Computed values

crystal, space group, system, lab value, method, remark, result
Mg2Cd2Hg4TeSe7, I4mm, -, -, PET-OMat-S (machine-learned potential), -, bulk modulus 50 GPa
SrCaCuSb, I-4m2, -, -, HSE12s, doubtful: it includes the strain energy of another functional's geometry, energy of mixing from Sr2CuSb and Ca2CuSb in the Fm-3m structure 11.85 meV/atom
BaAuIn2Ge, I4mm, "neutral gold vacancy defect (Vac_Au), 25-atom cell, from the pure elements", -, HSE, doubtful: it includes the strain energy of another functional's geometry, formation energy 1.52 eV
PtCuAl, P-3m1, "Pd substituting for Pt, 1 in 12", -, GGA-PBEsol, -, density of states within about 0.4 eV of the Fermi level 0.345 states/eV per atom
Li3Ba2NbN4, C2/c, "(001) surface, 9.6 Å film", -, r²SCAN+SOC, -, electron affinity 1.08 eV
Ti3CuAl2 (001) surface, P2/m, 13.7 Å film, -, r²SCAN+D3(BJ)-ATM, -, work function 4.26 eV
NiIn6Bi2, P31m, "neutral Bi interstitial, 27-atom cell", -, GGA-PBEsol, "doubtful: the cell, or its vacuum, may be too small for this result", largest shift of a host atom 2.008 Å
1T-TiS2, -, "niobium atom occupying a titanium lattice site (Nb_Ti), 1 in 9", -, r²SCAN+D3(BJ), -, substitution energy 1.04 eV
Ta4Rh5, I4/mmm, -, -, GGA-PBEsol, doubtful: the cell is unstable against strain in DFT, elastic constant C11 145.1 GPa; elastic constant C12 442.4 GPa; elastic constant C13 220.0 GPa; elastic constant C33 325.5 GPa; elastic constant C44 155.1 GPa
GaAl3N3P, Amm2, "neutral phosphorus vacancy defect (Vac_P), 64-atom cell, from the pure elements", -, r²SCAN, -, formation energy 0.21 eV
3R-CuAlO2 (11-20) surface, -, 10.0 Å film, -, r²SCAN+D3(BJ), -, surface energy 1.83 J/m²
Zn2InAl2 (100) surface, I4/mmm, 5.9 Å film, -, GGA-PBEsol, -, density of states within about 0.2 eV of the Fermi level 0.537 states/eV per atom
KPO2H2, C2/c, "neutral hydrogen vacancy defect (Vac_H), 24-atom cell", -, HLE17, doubtful: the result may have an error that comes from the set-up or the analysis, largest spin moment on one atom 0.247 μB
YInSnBr6 (11-20) surface, P312, 11.1 Å film, -, r²SCAN, -, surface energy 0.18 J/m²
NbPt6Ni2, C2/m, -, -, HSE12s, -, density of states within about 0.2 eV of the Fermi level 0.667 states/eV per atom
RbKNaCuF6, F-43m, -, -, r²SCAN+SOC, -, net magnetic moment 0.20 μB per atom
ordered Zr0.5Ti0.5Te2, P2/m, "indium atom occupying a titanium lattice site (In_Ti), 1 in 4", -, r²SCAN+D3(BJ), -, lattice constant a 6.647 Å; lattice constant b 3.944 Å; lattice constant c 6.805 Å; mean distance from the doped site to its 6 nearest neighbours 2.969 Å; change in volume per atom 2.973 %
Pt2Pd9Cu, P4/mmm, -, -, HSE, -, elastic constant C33 221.5 GPa; elastic constant C44 66.99 GPa; Poisson's ratio (Hill average) 0.388
Mn3Si, Fm-3m, -, "ordered moment 0.19 μB (single crystal, for Mn, single-crystal neutron diffraction)", r²SCAN, -, density of states within about 0.4 eV of the Fermi level 0.641 states/eV per atom; spin polarisation near the Fermi level -37.38 %; largest spin moment on one atom 1.700 μB
TaPt2S2Se4, Cm, "neutral sulfur vacancy defect (Vac_S) (next to 2 Pt and 1 Ta), 27-atom cell", -, HSE12, -, density of states within about 0.4 eV of the Fermi level 0.222 states/eV per atom
CdInSbSe (11-20) surface, R3m, 11.2 Å film, -, HSEsol, -, electron affinity 3.98 eV
RuPb2, I4/mcm, -, -, BLYP, -, formation energy 0.33 eV per atom
Ti4NiGaN2, P-6m2, "(11-20) surface, 7.4 Å film", -, HSE, doubtful: it includes the strain energy of another functional's geometry, surface energy 2.18 J/m²
Ta4NbCN4, P3m1, "antimony atom occupying a niobium lattice site (Sb_Nb), 1 in 4", -, DFT-LDA, -, density of states within about 0.4 eV of the Fermi level 0.321 states/eV per atom